Crystal & Symmetry & System & Method & Remark & Result & measured \\
\hline
tetragonal Rb$_{2}$AuH$_{5}$ & I4mm, #107 & +1.2% biaxial strain in the (001) plane & HISS+SOC & - & V/N 20.1 A^3/atom & - \\
Zn2HgS3 & I212121 & - & MACE-MPA-0 (machine-learned potential) & - & V/N 20.1 A^3/atom & - \\
Rb2MoI4Br2 & I4/mmm & - & r2SCAN & - & density of states within about 0.2 eV of the Fermi energy 0.494 states/eV per atom; electron spin polarization in an energy window around E$_{F}$ 99.27 %; largest on-site spin moment 1.714 μB & - \\
cubic Ba$_{2}$ErTaO$_{6}$ & Fm$\bar{3}$m, #225 & - & PBEsol+SOC & - & total magnetic moment per atom 0.29 μ_B/atom & - \\
La4Se3O4 & Amm2 & -2.4% biaxial strain in the (010) plane, other dimensions held & PBEsol & - & theoretical minimum direct energy gap 1.054 eV & unstrained La4Se3O4 (Amm2): band gap = 1.89 eV (diffuse reflectance) \\
Mo4SeTe7 & Cm & - & rVV10 & - & m$_{h}$* (harmonic average over directions) 1.760 m_0 & - \\
orthorhombic CdZn$_{2}$Se$_{3}$ & Imm2, #44 & at 1 GPa & PBEsol & doubtful & ε(0) 10.6 & - \\
Mg3ZnO4 & P-6m2 & - & PET-MAD-S 1.6 (machine-learned potential) & - & V/N 11.1 A^3/atom & - \\
chalcopyrite-type ZnSiP$_{2}$ & - & +0.8% uniaxial strain along [100] & PBEsol & - & V/N 18.8 A^3/atom & - \\
Rb4HI3 & Cmmm & - & vdW-DF3-opt1 & doubtful: it includes the strain energy of another functional's geometry & E$_{f}$ -1.36 eV atom⁻¹ & - \\
Na2Li2SnO4 & C2/m & +3% uniaxial strain along [100] & r2SCAN & - & ΔE vs. the undeformed cell 3.700 meV atom⁻¹; uniaxial stress (tension positive) 3.373 GPa & - \\
tetragonal NbVPt2 intermetallic & No. 123 & - & LDA (VWN) & - & density of states within about 0.2 eV of the Fermi energy 0.684 states/eV per atom; avg. Fermi velocity v$_{F}$ 4.708 10⁵ m/s & - \\
rhombohedral LaAuO$_{2}$ & R$\bar{3}$m, #166 & at 8 GPa & r2SCAN & - & a 3.779 Å; cell parameter along the c axis 17.61 Å; ρ 8.416 g cm⁻³; avg. NN distance r$_{NN}$ 2.076 Å; distance from lanthanum to the closest atom in its first coordination shell 2.384 Å; longest La–neighbour distance in the first coordination sphere 2.384 Å & - \\
Pb7SnTe8 & P4/mmm & - & rVV10 & - & electron band mass 0.12 m_0 & - \\
CaPb2TeO6 & C2/m & - & HSE06 & - & V/N 14.3 A^3/atom & - \\
CdYZn4 & P6/mmm & - & HSE06 & - & bulk modulus B 67 GPa & - \\